CF6Hf2N2 in I222
functional: r2SCANh
calculated band gap: 4.5 eV

PdSeSi in Pca2_1
functional: HSE06
calculated band gap: 0.4 eV

beryllium sulphide in P6_3mc
functional: HSE06
calculated band gap: 4.6 eV
experiment: BeS (F-43m): band gap = 5.5 eV

Ga2InSSe3 in Cc
functional: r2SCAN+rVV10
calculated band gap: 2.1 eV

Be5N6Si2 in Pmm2
functional: HSE06
calculated band gap: 4.3 eV

LaRh4Sn3Sb9 (lanthanum rhodium tin antimonide) in R3
functional: r2SCAN+rVV10
calculated band gap: 0.1 eV

Si2B in I41/amd
functional: r2SCAN
calculated band gap: 0.0 eV

calcium orthostannate in Pbca
functional: HSE06
calculated band gap: 4.8 eV
experiment: Ca2SnO4 (Pbam): band gap = 5.05 eV

CsInHf7O16 (cesium indium hafnium oxide) in P1
functional: r2SCAN
calculated band gap: 4.9 eV

Li2TiO2 in R3m
functional: TASK
calculated band gap: 1.2 eV

LaSiAsPH in Pca21
functional: r2SCAN
calculated band gap: 0.9 eV

GeIn2Te in I-42d
functional: HSE06
calculated band gap: 0.5 eV

KGa5SnP6 (potassium gallium tin phosphide) in P3m1
functional: HSE06
calculated band gap: 0.9 eV

bismuth telluride iodide in Pmmn
functional: HSE06
calculated band gap: 0.8 eV
experiment: BiTeI (trigonal layered ambient-pressure phase, P3m1): band gap = 0.38 eV

LiPtS2Sb in Pca2_1
functional: HSE06
calculated band gap: 1.0 eV

zinc titanium nitride in Cm
functional: r2SCANh
calculated band gap: 1.9 eV